Simulation summary

- Y₄GeBi₂Te (P2/m), I dopant on a Te site, on 1 of 4 sublattice sites: r2SCAN mean density of states in a window of roughly ±0.4 eV centred on E_F 0.198 states/eV per atom
- ZnCu₂GeTe₄ (I-4), vanadium dopant on a Cu site (site 2 of 2), on 1 of 8 sublattice sites: PET-OMat-S+D3(BJ) (machine-learned potential) substitutional energy 0.97 eV
- Zn₄MgS₃Te₂ (R3m): PET-OMAD-S (machine-learned potential) formation enthalpy -0.64 eV/atom
- CrZr₆N₇ (R-3m), neutral Cr-on-Zr antisite defect (site 3 of 3), vs. pure elements, 42 atoms/cell: r2SCAN+rVV10 (remark: doubtful: it includes the strain energy of another functional's geometry) formation enthalpy 3.04 eV
- body-centered tetragonal In, As on a lattice site, on 1 of 32 sublattice sites: r2SCAN mean density of states in a window of roughly ±0.4 eV centred on E_F 0.403 states/eV per atom
- RbBrCl₂ (R-3m), neutral Cl vacancy, vs. pure elements, 48 atoms/cell: WC formation enthalpy 1.43 eV
- Ag₈Pd₃ (C2/m), (001)-oriented surface, t_film = 9.8 Å: mBEEF work function 4.37 eV
- Sb2O3 (Pccn): r2SCAN a-axis lattice constant 4.998 angstrom, cell parameter along the b axis 12.41 angstrom, lattice parameter c 5.411 angstrom, mass density 5.770 g/cm³, mean nearest-neighbour distance 2.004 angstrom, closest atom–atom distance 1.996 angstrom [experimental value: a = 4.891, b = 12.43, c = 5.406 Å (beta, orthorhombic valentinite, 20 K, powder neutron diffraction, on the paper's own axes), density 5.67 g/cm³ (valentinite, listed as specific gravity)]
- OsKOBr₄, 2D sheet: r2SCAN mean density of states in a window of roughly ±0.4 eV centred on E_F 0.628 states/eV per atom
- SnAlTi₄C₂ (P-6m2), neutral Ti-on-Sn antisite defect, vs. pure elements, 32 atoms/cell: AM05 (remark: doubtful: it includes the strain energy of another functional's geometry) formation enthalpy 1.45 eV
- Zn₂AgY₃ (P4/mmm): PBEsol single-crystal elastic constant C33 100.4 GPa, single-crystal elastic constant C44 41.88 GPa, Poisson's ratio (Voigt–Reuss–Hill average) 0.291, aggregate compressional wave velocity V_P 4.249 km s⁻¹, S-wave velocity of the polycrystalline material 2.308 km s⁻¹, Debye characteristic temperature from elastic data 273.1 K
- In₅Ti₂Zr (I4/mmm): r2SCAN+SOC mean density of states in a window of roughly ±0.4 eV centred on E_F 0.517 states/eV per atom
- Sr₃GeO (Imma), As dopant on a Ge site, on 1 of 8 sublattice sites: SCAN+rVV10 (remark: doubtful) calculated widest DOS gap near the Fermi level E_F 0.344 eV
- orthorhombic InLiS₂: r2SCAN mean atomic volume 22.9 A^3/atom [experimental value: volume 22.43 Å³/atom (diffraction)]
- Au₃Pt₂Y₃ (P31m), Lu dopant on an Y site, on 1 of 9 sublattice sites: AM05+U mean density of states in a window of roughly ±0.4 eV centred on E_F 0.553 states/eV per atom
- InKCl₃ (R-3), Ga dopant on an In site (site 2 of 2), on 1 of 8 sublattice sites: r2SCAN a-axis lattice constant 7.748 angstrom, lattice parameter c 17.75 angstrom, ⟨d⟩ from the doped site to its 6 NNs 2.968 angstrom, change in cell volume per atom -1.634 %
- Rh₂Zr (Pnma), (100)-oriented surface, t_film = 5.5 Å: MACE-MPA-0 (machine-learned potential) γ_surf 1.96 J/m²
- MgAg8Sn2 (C2/m): vdW-DF2 mean density of states in a window of roughly ±0.4 eV centred on E_F 0.279 states/eV per atom
- La₄GeP₂ (Cmcm), (010)-oriented surface, t_film = 13.7 Å: r2SCAN mean density of states in a window of roughly ±0.2 eV centred on E_F 0.637 states/eV per atom
- Cd3ZnS3Se (Amm2), neutral S vacancy (next to 3 Cd and 1 Zn), 32-atom cell, from the pure elements: PET-OMAD-S+D3(BJ) (machine-learned potential) formation enthalpy 2.27 eV
- Li₂SeI₆ (R-3), 2D sheet, 1L nanosheet: rVV10 electron affinity (EA) 4.86 eV
- H₃CdSI₃ (P1), 2D sheet, 2L: HISS effective mass of electrons 0.40 m_0
- MoBaO₄ (P2₁/m), (001)-oriented surface, t_film = 22.4 Å: HISS+SOC ionization potential (IP) 7.32 eV
- Pd₄Cr (I4/m), (110)-oriented surface, t_film = 4.3 Å: MVS (remark: not the ground state) mean density of states in a window of roughly ±0.2 eV centred on E_F 1.193 states/eV per atom, spin polarization around the Fermi energy 65.70 %, largest local magnetic moment (spin contribution) 3.608 μB